Simulation summary

r2SCAN predicts that the (130) surface plane of TiCaN2 [Cmc21] has an ionisation energy of 3.79 eV. r2SCAN gives the (111) surface plane of In5Cu3Sb2S6 [I-43m] (remark: may be polar) a γ_surf of 0.52 J/m2. HSE06 predicts that ZnMg3O4 [R-3m] has an atomic volume of 9.4 Å3/atom. DD-r2SCANH with spin-orbit coupling predicts that GaLa3OS5 [Pnma] has a calculated VBM–CBM gap of 2.37 eV. Experiment gives it a band gap of 2.3 eV (diffuse reflectance). r2SCAN predicts that V6MoTc2 [C2/m] has an atomic volume of 13.6 Å3/atom. r2SCAN gives BeCN2 [Pbcm] a bulk elastic modulus of 111 GPa. rev-vdW-DF2 gives Ti2Mo3S [P4/nmm] a formation energy per atom of -0.54 eV atom⁻¹. r2SCAN gives the (10-11) surface plane of Ga4BaO7 [P63/m] a γ_surf of 1.22 J/m2.